Calculated properties

Compound, Space group, Method, Remark, Result, experiment
β-Na2S2, P63/mmc, BEEF-vdW, -, unit cell dimension a 4.499 Å; lattice constant c 10.366 Å, "a = 4.494, c = 10.228 Å (β, Li2O2 type, X-ray diffraction)"
Rb₂CuVS₄, Fddd, LDA, -, unit cell dimension a 5.297 Å; b 12.882 Å; lattice constant c 22.548 Å, "a = 5.448, b = 13.31, c = 23.431 Å (X-ray diffraction, on the paper's own axes)"
WB4, P63/mmc, revPBE, -, unit cell dimension a 2.968 Å; lattice constant c 11.032 Å, -
B1 HfN, -, MS2, -, unit cell dimension a 4.505 Å, "a = 4.512 Å (cubic, 298 K, X-ray diffraction)"
BiO(IO₃), Pca2₁, HSE06+D3, -, unit cell dimension a 5.582 Å; b 10.987 Å; lattice constant c 5.665 Å, "a = 5.658, b = 11.039, c = 5.748 Å (296 K, diffraction, on the paper's own axes)"
Dy₄GaSbS₉, Aea2, rVV10, -, unit cell dimension a 13.623 Å; b 13.958 Å; lattice constant c 14.158 Å, "a = 13.476, b = 13.81, c = 14.011 Å (293 K, diffraction, on the paper's own axes)"
Bi3O4Cl, C2/c, PBE+D3, -, unit cell dimension a 19.224 Å; b 5.696 Å; lattice constant c 5.709 Å; lattice parameter β 107.02 deg, -
Cs₂Cd₃Te₄, Ibam, r²SCAN+D3, -, unit cell dimension a 6.729 Å; b 13.132 Å; lattice constant c 15.548 Å, "a = 6.667, b = 13.01, c = 15.39 Å (diffraction, on the paper's own axes)"
Tl₄PbTe₃, I4/mcm, r²SCAN+D3, -, unit cell dimension a 8.881 Å; lattice constant c 13.173 Å, "a = 8.84, c = 13.06 Å (tetragonal)"
MAX-phase V₂GeC, -, MS2, -, unit cell dimension a 2.990 Å; lattice constant c 11.969 Å, "a = 3, c = 12.25 Å (MAX phase)"
LiBaB₉O₁₅, R-3c, r²SCAN, -, unit cell dimension a 11.022 Å; lattice constant c 17.059 Å, "a = 10.982, c = 17.067 Å (diffraction)"
cubic Cu₃N, -, r²SCAN-L, -, unit cell dimension a 3.809 Å, a = 3.814 Å (ReO3 type)
chalcopyrite AgGaSe2, I-42d, revTPSS, -, unit cell dimension a 6.010 Å; lattice constant c 11.033 Å, "a = 5.985, c = 10.9 Å (chalcopyrite, 298 K)"
rock-salt UN, -, PBE0, -, unit cell dimension a 4.930 Å, a = 4.89 Å
WOF₄, P-1, rVV10, -, unit cell dimension a 5.007 Å; b 8.613 Å; lattice constant c 8.639 Å; angle between the b and c axes 112.69 deg; lattice parameter β 94.16 deg; interaxial angle gamma 94.30 deg, -
Zr₂Ga, I4/mcm, r²SCAN, -, unit cell dimension a 6.704 Å; lattice constant c 5.427 Å, "a = 6.712, c = 5.443 Å (CuAl2 type)"
orthorhombic Ag₈SiS₆, -, optB88-vdW, it relaxed far from the starting structure, unit cell dimension a 15.180 Å; b 7.488 Å; lattice constant c 10.609 Å, "a = 15.058, b = 7.436, c = 10.541 Å (298 K, powder XRD, on the paper's own axes)"
Er2CdS4, Fd-3m, revPBE, -, unit cell dimension a 11.311 Å, a = 11.1 Å (spinel)
Ir, -, GGA-PBE, -, unit cell dimension a 3.871 Å, a = 3.83 Å
hexagonal MnAs, -, vdW-DF-cx, -, unit cell dimension a 3.600 Å; lattice constant c 5.326 Å, "a = 3.71, c = 5.69 Å (NiAs type)"
CoFe₂O₄, Imma, PBE+U, -, unit cell dimension a 6.011 Å; b 5.962 Å; lattice constant c 8.512 Å, -
rock-salt MgS, Fm-3m, HSEsol, -, unit cell dimension a 5.166 Å, "a = 5.2 Å (cubic, 298 K)"
rutile CrO2, P42/mnm, HSEsol, -, unit cell dimension a 4.336 Å; lattice constant c 2.898 Å, "a = 4.422, c = 2.918 Å (rutile, single crystal, 298 K, X-ray diffraction)"
Cs₂Ba₃(P₂O₇)₂, P2₁2₁2₁, rev-vdW-DF2, -, unit cell dimension a 9.011 Å; b 9.589 Å; lattice constant c 18.771 Å, "a = 9.017, b = 9.606, c = 18.689 Å (296 K, diffraction, on the paper's own axes)"